orthorhombic NiGe [Pnma], +1.5% shear strain between [100] and [010] by PET-MAD-S 1.6 (machine-learned potential) => energy relative to the unstrained cell 0.985 meV/atom, shear stress 1.602 GPa
Fe2GaB2 [Cmmm] by r2SCAN (remark: doubtful: it includes the strain energy of another functional's geometry) => formation energy -0.14 eV/atom
W4S5Se3 [Cm], Cm order with 55% unlike pairs by GFN1-xTB (tight binding) => calculated smallest direct gap 1.899 eV
orthorhombic TaTe<sub>2</sub> (tantalum ditelluride) [Pnma, #62] by PBE+D3(BJ) => formation energy -0.34 eV/atom
TiSTe, sheet, +1.5% uniaxial strain in its plane, at right angles to a shortest lattice vector, other dimensions held by PET-OMat-S (machine-learned potential) => energy relative to the unstrained cell 1.448 meV/atom, uniaxial stress, positive in tension 0.841 N/m
monoclinic MnBi<sub>2</sub>Se<sub>4</sub> [C2/m, #12], -1% biaxial strain in the (001) plane by PBEsol => largest spin moment on one atom 4.062 μB, energy relative to the unstrained cell 1.479 meV/atom, mean in-plane stress, positive in tension -0.856 GPa; vs lab value: unstrained MnBi2Se4 (C2/m): ordered moment = 3.45 μB (single crystal, for Mn, 4.2 K, single-crystal neutron diffraction)
TiSnS<sub>4</sub>, atomically thin sheet by r2SCAN => electron affinity 6.38 eV
tetragonal ordered GeSe<sub>0.5</sub>Te<sub>0.5</sub> [P4/mmm, #123], at 2 GPa by r2SCAN (remark: without LO-TO splitting) => highest zone-center phonon frequency 95 cm-1
BiFeO3 [R3m] by PBE => density of states within about 0.2 eV of the Fermi level 0.500 states/eV per atom, spin polarisation near the Fermi level -56.67 %, largest spin moment on one atom 2.960 μB; vs lab value: BiFeO3 (R3c): ordered moment = 3.9 μB (for Fe, give or take 0.2, including the spin that spreads onto neighbouring oxygen, at 5 K, by inelastic neutron scattering, on a single crystal)
CoPd3Ge2Si2 [Pm] by PET-OMat-S (machine-learned potential) => formation energy -0.43 eV/atom
Janus SnSSe by optB88-vdW => calculated smallest direct gap 0.702 eV
cubic KPbCl<sub>3</sub> by PBEsol => elastic constant C44 3.19 GPa, Poisson's ratio (Hill average) 0.344, longitudinal speed of sound in a polycrystal 3.321 km/s, transverse speed of sound in a polycrystal 1.617 km/s, elastic Debye temperature 165.4 K
rhombohedral Mn<sub>2</sub>NiAuPb<sub>2</sub> [R3m, #160] by PET-OMat-S (machine-learned potential) => shear modulus (Hill average) 19.28 GPa, Young's modulus (Hill average) 53.21 GPa, elastic constant C11 97.77 GPa, elastic constant C12 65.01 GPa, elastic constant C13 59.75 GPa, elastic constant C33 99.27 GPa
Ga2AlN3 [P3m1], +2.4% biaxial strain in the (10-10) plane by HSE06@PBE => calculated band gap 2.99 eV; vs lab value: Ga2AlN3 (alloy, P63mc): band gap = 4.09 eV (film, photoluminescence peak)
tetragonal ordered In<sub>0.25</sub>Ga<sub>0.75</sub>P [P-4m2, #115] by PBEsol => bulk modulus 80 GPa
one-dimensional long-period superstructure PdCu<sub>3</sub> [P4/mmm, #123], +3.6% shear strain between [001] and [100] by MACE-MPA-0 (machine-learned potential) => energy relative to the unstrained cell 4.336 meV/atom, shear stress 2.992 GPa
monoclinic ordered WS<sub>1.5</sub>Se<sub>0.5</sub> [Cm, #8], -1% uniaxial strain along [010] by MACE-MPA-0+D3(BJ) (machine-learned potential) => energy relative to the unstrained cell 1.339 meV/atom, uniaxial stress, positive in tension -2.365 GPa
tetragonal ordered Sn<sub>0.5</sub>Ge<sub>0.5</sub>O [P4/nmm, #129], +0.8% biaxial strain in the (001) plane by rev-vdW-DF2 => strain normal to the (001) plane -0.457 %
tetragonal PdHgPb<sub>4</sub> [I422, #97], -1% uniaxial strain along [001] by PET-OMat-S (machine-learned potential) => energy relative to the unstrained cell 0.736 meV/atom, uniaxial stress, positive in tension -0.867 GPa
Na3As-type rubidium antimonide, -3% uniaxial strain along [1-100] by MACE-MPA-0 (machine-learned potential) => energy relative to the unstrained cell 1.502 meV/atom, uniaxial stress, positive in tension -0.333 GPa
NbNF [Cmmm] by PBEsol => density of states within about 0.2 eV of the Fermi level 0.521 states/eV per atom
cubic perovskite cesium calcium chloride by PBEsol => lowest optical phonon at the zone centre (negative if imaginary) 43.91 cm⁻¹
orthorhombic SrInGe [Pnma, #62], on the lattice of SrInSn by PBE+D3(BJ) => calculated band gap 0.00 eV
cubic WSe<sub>2</sub> (tungsten diselenide) [Pa-3, #205] by rev-vdW-DF2 => volume 20.0 Å³/atom; vs lab value: WSe2 (P63/mmc): volume = 20.15 Å³/atom (diffraction)
orthorhombic ScGaAlN<sub>3</sub> [Imm2, #44] by MACE-MPA-0 (machine-learned potential) (remark: without LO-TO splitting) => highest zone-center phonon frequency 592 cm-1
tetragonal PdAs<sub>2</sub> (palladium diarsenide) [I4/mmm, #139], +1.2% biaxial strain in the (001) plane by LDA (VWN) => density of states within about 0.2 eV of the Fermi level 0.409 states/eV per atom, mean Fermi velocity 7.936 10⁵ m/s
monoclinic CdSnBr<sub>4</sub> [C2/m, #12], on the lattice of CdSnCl4 by HSE06@PBE => calculated band gap 2.76 eV
cubic Ca<sub>3</sub>AsI<sub>3</sub> [Pm-3m, #221] by WC => hole mass (harmonic mean over directions) 0.314 m_e
monoclinic SbFeO<sub>2</sub>F<sub>2</sub> [C2/c, #15] by HSE06 => calculated band gap 2.27 eV
cubic ordered PbZr<sub>0.5</sub>Ti<sub>0.5</sub>O<sub>3</sub> [Fm-3m, #225], at 5 GPa by r2SCAN => volume 12.9 Å³/atom
monoclinic TaVO<sub>5</sub> [P2/m, #10] by r²SCAN+rVV10 => calculated band gap 0.40 eV
trigonal TaSi<sub>4</sub>C<sub>5</sub> [P3m1, #156] by LDA (remark: doubtful: it includes the strain energy of another functional's geometry) => formation energy -0.09 eV/atom